compound; symmetry; case; expt.; method; remark; result
ScTe; P63/mmc; +1.5% biaxial strain in the (10-10) plane; unstrained ScTe (P63/mmc): volume = 24.71 Å³/atom (293 K, diffraction); SCAN+rVV10; -; V/N 26 A^3/atom
CoPd4In; Cmmm; -; -; PBEsol; -; ΔHf -0.2 eV/atom
F2 Se1 Th1; Pmmn; -; -; SCAN; -; theoretical Eg 2.5 eV
Ni3 Pt1 S6; R-3; ordering with R-3 symmetry, 50% of pairs unlike; -; PBEsol+DMFT; -; "largest screened d-shell local moment in the paramagnetic phase 0.221 μ_B; largest equal-time local magnetic moment of any d shell 1.128 μ_B; quasiparticle mass renormalization 1.319"
černýite (Cu2CdSnS4); -; uniaxial strain ε = -0.5% along [110]; unstrained Cu2CdSnS4 (tetragonal, I-42m): band gap = 1.39 eV; LDA; -; theoretical Eg 0.0 eV
F6 K1 Pd1; R-3m; uniaxial strain ε = -2.4% along [1-100]; -; PBEsol; -; V/N 14 A^3/atom
C10H10F6IN2P; C2/m; biaxially strained by -1% in the (100) plane; -; r2SCAN+D3(BJ); doubtful; electron band mass 2.39 m_0
Mg4 Ni1 O5; C2/m; moments aligned in the same direction; -; PBEsol; -; net magnetic moment μ 0.2 μB per atom